Calculated properties

In the lab, CeVO4 (I41/amd) shows a bulk modulus of 125 GPa (zircon, powder, 300 K, high-pressure synchrotron XRD). Calculations on CeVO4 (I41/amd) with revPBE yield a bulk modulus B of 84 GPa. Experiment gives ClFeO (Pmmn) a bulk modulus of 45 GPa (ClFeO type, 6 K, XRD equation of state). With r²SCAN+D4, Reuss's bound, as under hydrostatic pressure, we obtain for ClFeO (Pmmn) a bulk modulus B of 27 GPa. When CeCu2Si2 (I4/mmm) is measured, the bulk modulus is 110 GPa. Calculations on CeCu2Si2 (I4/mmm) with revPBE+D3 yield a bulk modulus B of 134 GPa. Experimentally, ClRb (Fm-3m) has a bulk modulus of 15.6 GPa (NaCl structure, 298 K, adiabatic). With PBEsol, Reuss's bound at 300 K, on the crystal relaxed again in that, we obtain for rocksalt ClRb a bulk modulus B of 14 GPa. When Ti2InC (P63/mmc) is measured, the bulk modulus is 148 GPa (211 MAX phase, hexagonal, powder, 300 K, high-pressure synchrotron XRD in DAC). Calculations on Ti2InC (P63/mmc) with B3LYP yield a bulk modulus B of 131 GPa. In the lab, Mo (Im-3m) shows a bulk modulus of 259 GPa (polycrystal, 97.3% dense, ultrasonic interferometry with X-ray diffraction to 12 GPa). Calculations on Mo with PBEsol, Reuss's bound at 300 K, on the crystal relaxed again in that yield a bulk modulus B of 274 GPa. In the lab, CaMgO4Si (Pnma) shows a bulk modulus of 113 GPa (monticellite, single crystal, pressure derivative assumed 4, static compression XRD). With rVV10, we obtain for monticellite (CaMgO4Si) a bulk modulus B of 105 GPa. Measurements on CaO (Fm-3m) find a bulk modulus of 105.9 GPa (polycrystal, 298 K, adiabatic). With PET-OMat, Reuss's bound at 300 K, on a structure that the potential relaxed and DFT didn't, we obtain for CaO a bulk modulus B of 100 GPa.